Simulation summary

compound; symmetry; case; method; computed lowest direct band-gap energy E_dir [eV]; experiment
MgB₂C₂; Pnnm; -; HSEsol; 2.612; -
Nb₂O₅; Pbam; -; HSE06; 4.036; Nb2O5 (orthorhombic, Pbam): band gap = 3.5 eV
rock-salt AgCl; Fm-3m; +2.4% biaxial strain in the (111) plane, other dimensions held; B3LYP; 4.699; unstrained AgCl (Fm-3m): smallest direct gap = 5.15 eV
cubic perovskite SrTiO₃; -; +3% biaxial strain in the (001) plane; GW (G0W0 from PBE); 3.487; unstrained SrTiO3 (cubic perovskite, Pm-3m): smallest direct gap = 3.75 eV (Γ-Γ)
cubic RbZnF₃; -; +1% biaxial strain in the (111) plane; PW91; 4.716; -
alpha-quartz-type CO₂; -; at 5 GPa; GLLB-SC; 10.38; -
In₂GaP₃; Imm2; -; HSE06; 1.793; -
brookite TiO₂; -; +1.2% biaxial strain in the (001) plane; GGA-PBEsol; 2.295; unstrained TiO2 (brookite, Pbca): band gap = 3.0 eV
Al₃PAs₂; Cmc2₁; -; GGA-PBEsol; 1.911; -
BeZnSeTe; Pmm2; +3.6% biaxial strain in the (100) plane, other dimensions held; GW (G0W0 from PBE); 2.065; -
LaYS₃; P3m1; +3.6% uniaxial strain along [0001]; GGA-PBE; 2.322; unstrained LaYS3 (P21/m): band gap = 2.0 eV (at an unstated temperature)
β-Si₃N₄; -; at 8 GPa; HSE06@PBE; 6.087; Si3N4 (cubic spinel, Fd-3m) at ambient pressure: band gap = 4.8 eV (powder, soft X-ray absorption and emission spectroscopy)
In₂B₃Al₃N₈; Pm; -; LDA; 0.852; -
alpha-CsPbBr₃; -; +3% biaxial strain in the (111) plane; HSE06@PBE; 1.898; -
Rb₂CaH₂Cl₂; P4/mmm; on the lattice of K2CaH2Cl2; HSE06@PBE; 5.015; -
rutile GeO2; P42/mnm; at 5 GPa; PBE0; 4.554; GeO2 (rutile, P42/mnm) at ambient pressure: band gap = 4.68 eV